Calculated properties

Compound	Space group	System	Method	Volume [Å³/atom]	experiment
TaRuCoNi	F-43m	-	PBEsol	13.1	-
Ti2SiGe3	C222	-1% biaxial strain in the (001) plane	MACE-MPA-0 (machine-learned potential)	15.3	-
Na2S	P63/mmc	at 8 GPa	PBEsol+D3(BJ)	15.8	Na2S (Fm-3m) at ambient pressure: volume 23.39 Å³/atom (diffraction)
orthorhombic VOCl	#59	under biaxial strain of +0.75% in the (001) plane	r2SCAN+D3(BJ)	16.4	unstrained VOCl (Pmmn): volume 16.44 Å³/atom (diffraction)
monoclinic PtAg	#6	-	MACE-MPA-0 (machine-learned potential)	16.5	-
orthorhombic B4P2AsSb	#25	-1% strain applied along the [001] axis	GFN1-xTB (tight binding)	13.2	-
rhombohedral ordered In0.5Al1.5O3	#146	-	PET-MAD-S 1.6+D3(BJ) (machine-learned potential)	9.4	-
orthorhombic GaAlS3	#74	-	PBEsol	18.0	-
orthorhombic SiO2	#70	-	PBE+D3	13.8	SiO2 (P3221): volume 12.57 Å³/atom (diffraction)
Ta2NbVO10	Pm	-1.6% biaxial strain in the (001) plane	r2SCAN	13.2	-
rhombohedral InBN2	#160	-	PET-OMAD-S (machine-learned potential)	10.5	-
tetragonal MgScSe2I	#119	P = 6 GPa	optB86b-vdW	26.1	-